r²SCAN run on Sr₂CaRuO₆ (space group I4/m), -1.6% biaxial strain in the (001) plane finished: net spin moment = 0.20 μB per atom
r2SCAN+D3(BJ)-ATM run on C₄H₁₂Cl₂CuN₂₀ (space group P4nc) finished: net spin moment = 0.03 μB per atom
vdW-DF-cx run on MnZn3Te2Se2 (space group Cmm2), on the lattice of MnNi3Te2Se2 finished: net spin moment = 0.62 μB per atom
GGA-PBEsol run on LaMnSbO₆ (space group P312), +2% biaxial strain in the (0001) plane, other dimensions held finished: net spin moment = 0.33 μB per atom
r²SCAN run on FePd₂Co₂Pt₄ (space group Cm) finished: net spin moment = 1.04 μB per atom
r²SCAN run on Mo₂Ru₇Co₃ (space group Pm), +6.75% shear strain between [100] and [010] finished: net spin moment = 0.28 μB per atom
DFT-LDA run on NiRuF₆ (space group P312) finished: net spin moment = 0.50 μB per atom
MGGAC run on FeNb2TeS5 (space group Cm) finished: net spin moment = 0.26 μB per atom
GGA-PBEsol run on Cu3FePdNi3 (space group P4mm) finished: net spin moment = 0.48 μB per atom
r²SCAN run on hedenbergite (CaFeSi₂O₆), spins alternating (001) planes finished: net spin moment = 0.00 μB per atom
SCAN run on Fe₂AlB₂ (space group Cmmm), +2.4% uniaxial strain along [100] finished: net spin moment = 0.59 μB per atom [expt.: unstrained Fe2AlB2 (Cmmm): saturation moment per atom = 0.48 μB (2 K, saturation magnetisation)]
r²SCAN run on cubic CuRh₂O₄ finished: net spin moment = 0.14 μB per atom
BEEF-vdW run on W₂VSnS₈ (space group Imm2), -0.75% biaxial strain in the (010) plane finished: net spin moment = 0.10 μB per atom
HSE run on Fe₄Sb₅O₁₃ (space group P1̄) (remark: not the ground state) finished: net spin moment = 0.86 μB per atom
DFT-LDA run on VAg₈ (space group I4/mmm), on the lattice of VPt8 finished: net spin moment = 0.34 μB per atom
r²SCAN run on RbMnC3N3 (space group Fm-3m), on the lattice of CsMnC3N3 finished: net spin moment = 0.12 μB per atom